First-principles data

## Ti2NbAl5 [Pmmm]
MACE-MPA-0 (machine-learned potential) results
energy of formation: -0.39 eV/atom

## Cs2LiGaCl6 [Fm-3m], pressure: 1 GPa
SCAN+rVV10 results
theoretical band gap: 3.19 eV

## rock-salt PbSe [Fm-3m], +6.75% shear strain between [110] and [001]
r2SCAN+rVV10 results
mean distance to the nearest neighbour: 3.071 Å
shortest distance from Se to its first shell of neighbours: 3.071 Å
longest distance from Se to its first shell of neighbours: 3.072 Å

## Rb2TeBr6 [I4/m]
vdW-DF3-opt1 results
energy of formation: -1.34 eV/atom

## TlScF6 [R-3], under uniaxial strain of +3.6% in the [0001] direction
WC results
volume: 16.0 Å³/atom

## Cs2SnBrCl3I2 [Fmm2]
rVV10 results
theoretical band gap: 0.96 eV

## CuIn2PSe2 [I-4m2], at 4 GPa
PBEsol results
lowest optical phonon at the zone centre (negative if imaginary): 39.07 cm⁻¹

## CrB-type CaSi
HSE06 results
volume: 23.7 Å³/atom
measured: volume = 24.22 Å³/atom (diffraction)